tetragonal CaCdSn₂ in P4/mmm, ε_biax = +1.2% in the (001) plane
functional: revTPSS
computed E_gap: 0.00 eV

HfO2 in Pca21
functional: HSEsol
computed E_gap: 5.82 eV
measured: HfO2 (phase not stated): band gap = 5.9 eV

Fe4SeTe3 in P4mm
functional: DFT-LDA
computed E_gap: 0.00 eV

orthorhombic Cl₄MgSr in Cmc2₁
functional: HSE06@PBE
computed E_gap: 6.23 eV

orthorhombic CoGdNi₄ in Cmmm, uniaxially strained by +1.5% along [100], zero transverse strain
functional: DFT (PBEsol)
computed E_gap: 0.00 eV

rhombohedral C₇Nb₃Ta₂V₂ in R3m
functional: DFT-LDA
computed E_gap: 0.00 eV

orthorhombic Ge₂NbSi₂TaTi₂ in Pmm2, ε_biax = -1% in the (010) plane
functional: DFT (PBEsol)
computed E_gap: 0.00 eV

bct C in I4/mmm
functional: DFT (PBEsol)
computed E_gap: 2.26 eV
measured: C (diamond, Fd-3m): band gap = 5.5 eV (298 K)

trigonal Al₂InN₃ in P3̄m1
functional: HSE06 hybrid DFT
computed E_gap: 2.62 eV

tetragonal InS₂Si₂V in P4mm
functional: DFT (PBE)
computed E_gap: 0.00 eV

rhombohedral Fe₆Ge₃LiSn in R3m, ε_biax = -0.8% in the (0001) plane
functional: DFT (PBE)
computed E_gap: 0.00 eV

MnFeSb in P4/nmm, on the lattice of MnFeAs
functional: DFT (PBEsol)
computed E_gap: 0.00 eV

orthorhombic Al₂As₂GaN in Immm, pressurized to 2 GPa
functional: DFT (PBEsol)
computed E_gap: 0.00 eV

monoclinic Al₂CdSe₂Te₂ in C2, C2 chemical order, 67% hetero-pairs
functional: HSE06@PBE
computed E_gap: 2.34 eV

cubic GaTe in Pm3̄m
functional: WC
computed E_gap: 0.00 eV
measured: GaTe (C2/m): band gap = 1.69 eV (298 K)

CsCl-type AuLi in Pm3̄m, ε_biax = +2% in the (111) plane
functional: r2SCAN meta-GGA
computed E_gap: 0.00 eV

monoclinic Al₂InS₆Sc in Cm
functional: HSEsol
computed E_gap: 2.38 eV

trigonal As₂Ga₂InP in P3m1
functional: revTPSS
computed E_gap: 0.00 eV

trigonal Ga₇InSe₅Te₃ in P3m1, applied [112̄0]–[0001] shear of +2.25%
functional: PBE0@PBE
computed E_gap: 1.44 eV

tetragonal AgAlCo in I4mm, ε_biax = +4.5% in the (001) plane
functional: DFT (PBE)
computed E_gap: 0.00 eV

fcc Au, pressurized to 16 GPa
functional: LDA+SOC
computed E_gap: 0.00 eV
measured: Au (Fm-3m) at ambient pressure: band gap = 0 eV (a metal, no gap)

MgZn2Se3 in Imm2, +1.5% uniaxial strain along [001]
functional: HSE06@PBE
computed E_gap: 2.63 eV

orthorhombic AgW₆ in Fmmm, ε_biax = +1.6% in the (100) plane
functional: DFT (PBEsol)
computed E_gap: 0.00 eV

monoclinic Mo₄Se₇Te in Pm, ε_biax = +3% in the (001) plane
functional: GW (G0W0 from PBE)
computed E_gap: 0.89 eV

AlBAs2 in P3m1
functional: WC
computed E_gap: 0.23 eV

trigonal TiYZr₂ in P3m1, ε_biax = -1.5% in the (0001) plane
functional: DFT (PBEsol)
computed E_gap: 0.00 eV

monoclinic H₂NaO₂Rb in Pm
functional: GW (G0W0 from PBE)
computed E_gap: 5.27 eV

monoclinic BiSbSe₃ in C2/m
functional: HSE06 hybrid DFT
remark: doubtful: the step to a band edge, which was taken from another method's bands, may not hold here
computed E_gap: 0.15 eV

orthorhombic GeO₄Sn in Cmmm, [010] axis strained uniaxially by -1.2%
functional: PBE+D3
computed E_gap: 0.45 eV

GeSSe, nanosheet, lattice fixed to that of SnSSe
functional: DFT (PBE)
computed E_gap: 0.51 eV

monoclinic GeHfSi₃Ti₃ in Pm, [001] axis strained uniaxially by -1%
functional: rev-vdW-DF2
computed E_gap: 0.00 eV

monoclinic Fe₂Mn in C2/m, uniaxially strained by -2.25% along [100], zero transverse strain
functional: vdW-DF-cx
remark: doubtful
computed E_gap: 0.00 eV